C7H10I2N2OSe (P-1): calculated and measured properties

Volume
- calculated, r²SCAN+rVV10: 13.12 Å³/atom
- experiment: 13.38 Å³/atom (150 K, diffraction)